monoclinic Bi₂LiNaS₄ in #10, in the unit cell of LiNaBi₂Se₄
functional: DFT-PBEsol
computed minimum vertical band gap: 1.464 eV

Sb2AsS2 in C2/m, +2.25% biaxial strain in the (001) plane
functional: HSEsol
computed minimum vertical band gap: 0.687 eV

BaSr3Ti4O12 in Amm2, on the lattice of BaSr3Zr4O12
functional: LAK
computed minimum vertical band gap: 2.276 eV
expt.: Ba0.25Sr0.75TiO3 (alloy, Pm-3m): band gap = 3.4 eV (film, UV-vis spectrophotometry)

tetragonal CaCl₄K₂ in #139
functional: hybrid DFT (HSE06)
computed minimum vertical band gap: 6.185 eV

orthorhombic Hg₃Se₂Te₂Zn in #35
functional: B1WC
remark: doubtful: the k-mesh, or the interpolation on it, may be too coarse
computed minimum vertical band gap: 0.414 eV

monoclinic C₁₈H₁₂N₂O₂ in #5, under an applied pressure of 4 GPa
functional: OFR2
computed minimum vertical band gap: 2.709 eV

KO3I in P21/m
functional: vdW-DF2
computed minimum vertical band gap: 2.671 eV
expt.: KO3I (P1): optical gap = 4.02 eV (single crystal, 298 K, optical absorption edge)

rhombohedral CO₃Sr in #155
functional: RS-DDH
computed minimum vertical band gap: 8.440 eV